| compound | space group | system | measured | functional | remark | atomic volume [Å^3/atom] |
|---|---|---|---|---|---|---|
| Ba4Nb2O9 | P6_3/m | (0001)-plane biaxial strain: +1.6% | - | PET-MAD-S 1.6 (machine-learned potential) | - | 18 |
| galena (PbS) | - | - | volume = 26.06 Å³/atom (250 K, diffraction) | RPBE | - | 28 |
| VNb2CN2 | P-3m1 | - | - | PBE | - | 10 |
| PbSi2Ge3 | Cm | - | - | PBEsol | - | 24 |
| ScInAl2N4 | P3m1 | -2.25% biaxial strain in the (11-20) plane | - | PET-MAD-S 1.6 (machine-learned potential) | - | 12 |
| SiO2 | C2 | - | SiO2 (P3221): volume = 12.54 Å³/atom (diffraction) | PBE | - | 18 |
| MoSSe | P63mc | - | - | GFN1-xTB (tight binding) | doubtful: it relaxed to a cell whose proportions differ from the given one's by over 8% | 19 |
| Mn6AlSnC2 | P4/mmm | - | - | PBEsol | - | 11 |
| Ba2SrWO6 | R-3 | +1% [0001] uniaxial strain | - | PBEsol | - | 16 |
| HfZrSn2O8 | I-4 | - | - | PBEsol | - | 11 |
| IrRhCu6 | P-6m2 | (0001)-plane biaxial strain: +1.6% | - | PET-OMat-S (machine-learned potential) | - | 13 |
| wurtzite CdS | P63mc | +3% uniaxial strain along [11-20] | unstrained CdS (P63mc): volume = 25.12 Å³/atom (diffraction) | MACE-MPA-0+D3(BJ) (machine-learned potential) | - | 25 |
| wurtzite AlN | P63mc | -1.6% biaxial strain in the (10-10) plane | unstrained AlN (P63mc): volume = 10.43 Å³/atom (diffraction) | PBEsol | - | 10 |
| SnGe2S3 | C2/m | - | - | MACE-MPA-0 (machine-learned potential) | - | 22 |
| NaFeF3 | Cmcm | ferromagnetic order | NaFeF3 (Cmcm): volume = 11.95 Å³/atom (300 K, diffraction) | PBE | - | 12 |
| Ta2S5 | Cmmm | external pressure of 3 GPa | - | PET-OMAD-S (machine-learned potential) | - | 23 |
| Na3VAs2Cl2 | Fmm2 | external pressure of 2 GPa | - | SCAN | - | 22 |
| PbRuO3 | Imma | - | - | PBEsol | - | 12 |
| Sn2Ge3Si3 | P3m1 | - | - | MACE-MPA-0 (machine-learned potential) | - | 25 |
| Ca2VGe2O8 | P4bm | - | - | PBE+U | - | 15 |
| Co3Pt2Ni3 | P4mm | - | - | PBEsol | - | 12 |
| WC-type NbN | P-6m2 | at 4 GPa | NbN (P-6m2) at ambient pressure: volume = 10.44 Å³/atom (diffraction) | PBEsol | - | 11 |
| CsNbWO6 | Imma | - | - | PBE | - | 16 |
| Zn6SSe5 | Cm | - | - | optB88-vdW | - | 23 |
| wurtzite CuCl | - | - | volume = 21.25 Å³/atom (diffraction) | PBEsol | - | 18 |
| HoAs | Fm-3m | - | volume = 24.00 Å³/atom (diffraction) | PBE | - | 25 |
| SrAl2PbO6 | P4/mmm | - | - | MACE-MPA-0 (machine-learned potential) | - | 11 |
| K3BiNb2O9 | P4mm | +1.2% biaxial strain in the (001) plane | - | PET-OMAD-S (machine-learned potential) | - | 14 |
| CdHgTe2 | R3m | - | - | r2SCAN | - | 35 |
| Hf3ZrO8 | P-42m | -3% [001] uniaxial strain | - | PET-OMat-S+D3(BJ) (machine-learned potential) | - | 11 |
| HfNiSi2 | Pmn2_1 | (001)-plane biaxial strain: +2.25% | - | PBEsol | - | 14 |
| CaF2 | Pmc2_1 | - | CaF2 (Fm-3m): volume = 13.59 Å³/atom (diffraction) | PBE | - | 15 |